Compound & Space group & System & Functional & Remark & Result & expt. \\
\hline
ordered Sn$_{0.1}$Ge$_{0.2}$Si$_{0.7}$ & R3m, No. 160 & - & LAK & - & computed band gap E$_g$ 0.57 eV & - \\
AlCNi$_3$ & Pm$\bar{3}$m, No. 221 & under biaxial strain of -2.25% in the (001) plane & MACE-MPA-0 (machine-learned potential) & - & elastic strain energy 13.37 meV per atom; average in-plane stress (tensile positive) -9.341 GPa & - \\
LaLuO$_3$ (lanthanum lutetium oxide) & P3m1, No. 156 & - & DFT (PBE) & - & m$_e$* 1.17 m_e & - \\
grattarolaite (Fe$_3$PO$_7$) & R3m, No. 160 & - & r2SCAN meta-GGA & not the ground state & magnetic moment 1.36 μ_B/atom & - \\
LN-type zinc metatitanate & - & under uniaxial strain of +1.5% in the [1$\bar{1}$00] direction & DFT (PBE) & - & computed minimum vertical band gap 2.883 eV & unstrained ZnTiO3 (R-3): band gap = 3.1 eV \\
cubic BTO & Pm$\bar{3}$m, No. 221 & - & GW (G0W0 from PBEsol) & - & computed minimum vertical band gap 3.256 eV & band gap = 3.41 eV (thermal gap from high-temperature equilibrium conductivity (above 600 C), conductivity minimum vs PO2) \\
GeSb$_2$SeTe$_3$ & Imm2, No. 44 & 2 GPa & PET-OMat-S (machine-learned potential) & - & volume per atom 30.1 A^3/atom & - \\
Mo$_3$Al & Immm, No. 71 & - & PET-OMAD-S (machine-learned potential) & - & volume per atom 15.1 A^3/atom & - \\
TaSi$_5$C$_2$Ge$_4$ & Pm, No. 6 & - & optB88-vdW & - & formation energy from the elements 0.28 eV atom⁻¹ & - \\
FeIr$_3$ & Pm$\bar{3}$m, No. 221 & - & DFT (PBEsol) & not the ground state & N(E) within ~0.2 eV of E$_F$ 1.302 states/eV per atom; average Fermi velocity 3.087 10⁵ m/s; spin polarization near the Fermi level 29.75 %; largest atomic spin magnetic moment 2.738 Bohr magnetons & - \\
TaV$_2$ Laves phase & Fd$\bar{3}$m, No. 227 & under uniaxial strain of -1% in the [001] direction & DFT (PBEsol) & - & N(E) within ~0.2 eV of E$_F$ 1.471 states/eV per atom; elastic strain energy 0.510 meV per atom; tension-positive uniaxial stress -1.304 GPa & - \\
TiSiO$_4$ (titanium orthosilicate) & P2/c, No. 13 & 8 GPa & DFT (PBEsol) & doubtful & hole eff. mass (directional harmonic avg.) 1.586 m_e & - \\
rock salt lead selenide & - & under biaxial strain of +1.6% in the (110) plane & DFT-LDA & - & volume per atom 27.6 A^3/atom & unstrained PbSe (Fm-3m): volume = 28.71 Å³/atom (diffraction) \\
Heusler TiFe2Sn & Fm-3m & +1% biaxial strain in the (001) plane, other dimensions held & DFT (PBEsol) & doubtful & N(E) within ~0.2 eV of E$_F$ 0.150 states/eV per atom; elastic strain energy 3.290 meV per atom & - \\
ordered Na$_{0.5}$Li$_{0.5}$TaO$_3$ & R32, No. 155 & - & DFT (PBEsol) & doubtful & m$_e$* 0.58 m_e & - \\
SnOS & P2$_1$3, No. 198 & under uniaxial strain of +2% in the [110] direction & DFT-LDA & - & computed minimum vertical band gap 0.298 eV & - \\